Calculated properties

CdI2-type silicon(IV) sulfide by AK13 => theoretical band gap 2.35 eV
HfTa6Nb2 (P-3m1) by DFT-HSE06 => theoretical band gap 0.00 eV
CsMnSb (P4/nmm), at the lattice parameters of RbMnSb by GW (G₀W₀@HSE06) => theoretical band gap 1.13 eV
Mo2GaC MAX phase (P63/mmc), uniaxially strained by -2.4% along [0001], zero transverse strain by LDA (VWN) => theoretical band gap 0.00 eV [experiment: unstrained Mo2GaC (P63/mmc): band gap 0 eV (a metal, no gap)]
La3Pd2 (I4/mmm) by DFT-HSE06 (remark: doubtful: it relaxed to a cell whose proportions differ from the given one's by over 8%) => theoretical band gap 0.00 eV
Co4Pd (I4/mmm) by rev-vdW-DF2 => theoretical band gap 0.00 eV
HgSnSe (P4/nmm) by DFT-PBEsol => theoretical band gap 0.00 eV
Zr4CuIn3 (P4/mmm) by DFT-PBEsol => theoretical band gap 0.00 eV
Mg6Pd8SbAs (P2/m) by OFR2 => theoretical band gap 0.00 eV
Y2In4O9 (Cm) by DFT-r2SCAN => theoretical band gap 2.17 eV
Fe3Pd (P2/m) by PBEsol+DMFT => theoretical band gap 0.00 eV
Mg3Zn4S5Se2 (R3m) by DFT-HSE06 => theoretical band gap 3.04 eV
Ti2TaMoC3 (P-1), biaxially strained by +1% in the (010) plane by DFT-HSE06 => theoretical band gap 0.00 eV
ScCuO3 (R-3c), at the lattice parameters of GdCuO3 by DFT-HSE06 => theoretical band gap 0.00 eV
VWB4 (Pmmm), -1% uniaxial strain parallel to [100] by DFT-PBEsol => theoretical band gap 0.00 eV
C10H4Cl5NO2S (P-1), -3% uniaxial strain parallel to [001] by rVV10 => theoretical band gap 1.96 eV
Ti2CGe MAX phase (P63/mmc) by vdW-DF-cx => theoretical band gap 0.00 eV [experiment: band gap 0 eV (a metal, no gap)]
CsAlTe2 (Immm), pressure: 4 GPa by DFT-r2SCAN => theoretical band gap 1.65 eV
PtCu5 (C2/m) by DFT-PBEsol => theoretical band gap 0.00 eV
pyrochlore Lu2V2O7, pressure: 8 GPa by LAK (remark: doubtful: the gap is so narrow that the bands may be crossed or inverted) => theoretical band gap 0.11 eV
SmTeF (P4/nmm) by PBEsol+SOC => theoretical band gap 0.00 eV
PtCo5 (P-62m) by r2SCAN+rVV10 => theoretical band gap 0.00 eV
Na2TiF6 (P-31m), on the lattice of Ag2TiF6 by DD-PBE0 => theoretical band gap 10.44 eV
Y3Co2In3 (P-62m) by PBEsol+DMFT => theoretical band gap 0.00 eV